crystal, symmetry, case, method, mean atomic volume [Å3/atom], lab value
SiSe2, I-42d, -, DFT (r2SCAN), 26, SiSe2 (Ibam): volume 28.28 Å³/atom (diffraction)
AlHf2Si2, Immm, under biaxial strain of -1.6% in the (010) plane, HSE03, 16, -
AlScPAs, R3m, under biaxial strain of -0.5% in the (11-20) plane, MS-B86bl, 25, -
Cu3YGe, P4mm, -, GAM, 17, -
Nb2TaAsP2, Imm2, -, DFT (r2SCAN), 16, -
Cu2SrO3, Pmmn, -0.5% [001] uniaxial strain, BEEF-vdW, 14, -
SnPbNa2Cl6, R3, -, r²SCAN+rVV10, 28, -
BaTiS3, R-3c, -, hybrid DFT (HSE06), 22, BaTiS3 (P63/mmc): volume 22.92 Å³/atom (diffraction)